First-principles data

| Crystal | Space group | System | Functional | Remark | Result | observed |
|---|---|---|---|---|---|---|
| wurtzite BAs | P63mc | +0.5% biaxial strain in the (10-10) plane | PET-OMat-S (machine-learned potential) | - | average volume per atom 14.1 Å³ per atom | unstrained BAs (F-43m): volume 13.63 Å³/atom (diffraction) |
| triclinic Ru2O2IBr3 | P1 | - | TM | doubtful: it includes the strain energy of another functional's geometry | formation energy from the elements -0.67 eV/atom | - |
| tetragonal Ga5AsSb4 | I-4m2 | - | DFT (PBEsol) | - | isotropic shear modulus μ (Hill approximation) 31.81 GPa; modulus of elasticity (Hill average) 79.78 GPa; elastic tensor component C11 100.9 GPa; elastic tensor component C12 22.65 GPa; elastic tensor component C13 39.00 GPa; elastic tensor component C33 83.46 GPa | - |
| trigonal Hf2Ti2C | P-3m1 | - | hybrid DFT (HSE06) | without LO-TO splitting | ω_max(Γ) 596 cm-1 | - |
| tetragonal MoRh | P4/mmm | - | DFT (PBEsol) | - | wavenumber of the lowest-lying optical phonon at the Brillouin zone centre (negative if imaginary) 153.6 cm-1 | - |
| rhombohedral CsBaF3 | R3c | - | DFT (r2SCAN) | - | wavenumber of the lowest-lying optical phonon at the Brillouin zone centre (negative if imaginary) 49.06 cm-1 | - |
| orthorhombic CdAlNO | Pmc2_1 | on the lattice of ZnAlNO | r2SCAN+D3(BJ)-ATM | - | static k value 7.6 | - |
| trigonal LaYCN2O2 | P3m1 | at 10 GPa | HISS+SOC | without LO-TO splitting | ω_max(Γ) 2259 cm-1 | - |
| orthorhombic BaPb2O3 | Immm | - | DFT (r2SCAN) | - | effective mass of electrons 0.30 m_0 | - |
| orthorhombic FrCs3Pt2H4 | Amm2 | - | DFT (PBEsol) | - | effective mass of electrons 0.58 m_0 | - |
| tetragonal BaScNi2Si2 | P4mm | - | DFT (r2SCAN) | - | bulk modulus B 48 GPa | - |
| InGa3P2Sb2 | C2 | - | SCAN | doubtful: it includes the strain energy of another functional's geometry | E_mix (ref. In2PSb and Ga2PSb, both I-42d) 11.28 meV per atom | - |
| tetragonal Nb2Ag | I4/mmm | - | PET-OMAD-S (machine-learned potential) | - | average volume per atom 17.2 Å³ per atom | - |
| rhombohedral K2BaMo2O8 | R-3m | - | r2SCAN+D3(BJ)-ATM | - | effective mass of electrons 2.60 m_0 | - |
| MoRuNiAl | F-43m | - | DFT (r2SCAN) | - | formation energy from the elements -0.24 eV/atom | - |
| Sc2Zn2AsSbO2 | P4mm | - | DFT (PBEsol) | - | average volume per atom 16.2 Å³ per atom | - |
| rhombohedral InGa4P5 | R3m | -1% uniaxial strain along [0001] | DFT (PBEsol) | - | E_strained − E_unstrained 0.990 meV per atom; σ (uniaxial, tension positive) -1.498 GPa | - |
| rhombohedral SnHfO3 | R3m | started as R3c | hybrid DFT (HSE06) | doubtful: it includes the strain energy of another functional's geometry | energy relative to the R3m phase -0.03 meV per atom | - |
| monoclinic Hg2Cd2Se3Te | Pm | -0.75% biaxial strain in the (100) plane | DFT (PBEsol) | - | average volume per atom 29.7 Å³ per atom | - |
| CaHfF6 | Fm-3m | - | r2SCAN+rVV10+SOC | - | calculated Eg 8.10 eV | - |
| rhombohedral ZrTeHBr | R3m | on the lattice of ZrTeHI | HSE06+D3 | - | calculated direct band gap 2.478 eV | - |
| Rh2PdZn3 | P4/mmm | - | PBEsol+DMFT | - | largest paramagnetic-state d-shell local moment at long times 0.069 μB; maximum instantaneous local moment of a d shell 1.042 μB; ratio of the quasiparticle effective mass to the band mass 1.128 | - |
| tetragonal AlTiPt6 | P4/mmm | - | r2SCAN+SOC | - | formation energy from the elements -0.82 eV/atom | - |
| trigonal CaMgVI6 | P312 | +2% biaxial strain in the (0001) plane | r2SCAN+rVV10 | - | net magnetic moment μ 0.33 μB/atom | - |
| tetragonal Ga4GeBi2Se | I-42m | - | DFT (PBEsol) | - | N(E) within ~0.2 eV of EF 0.061 states/eV per atom | - |
| ScAlN2 | P4/nmm | - | RS-DDH | - | calculated direct band gap 1.278 eV | - |
| chalcopyrite CuInS2 | - | at 4.5 GPa | PET-MAD-S 1.6 (machine-learned potential) | - | orientation-averaged phonon thermal conductivity at room temperature 4.789 W/mK; phonon thermal conductivity κph in the plane normal to c at room temperature 4.557 W/mK; κL along the c axis at room temperature 5.251 W/mK; mean κ_lat of the monoisotopic crystal at room temperature 4.809 W/mK | CuInS2 (chalcopyrite, I-42d) at ambient pressure: thermal conductivity 0.037 W/(cm K) |
| rhombohedral MgZn6Se5Te2 | R3m | - | GW (G0W0 from r2SCAN) | - | calculated Eg 1.62 eV | - |
| CsCl-type MnRh | - | +0.8% biaxial strain in the (110) plane | DFT (r2SCAN) | without LO-TO splitting | ω_max(Γ) 234 cm-1 | - |
| cubic HfRh2Zn | Fm-3m | on the lattice of HfAu2Zn | hybrid DFT (HSE06) | - | N(E) within ~0.2 eV of EF 0.204 states/eV per atom; average electron speed at the Fermi level 4.462 10⁵ m/s | - |
| rhombohedral AuGeAs | R3m | - | DFT (PBEsol) | without LO-TO splitting | ω_max(Γ) 327 cm-1 | - |
| orthorhombic Ti6Cu2RuZn3 | Cmmm | - | PET-OMat-S (machine-learned potential) | - | formation energy from the elements -0.24 eV/atom | - |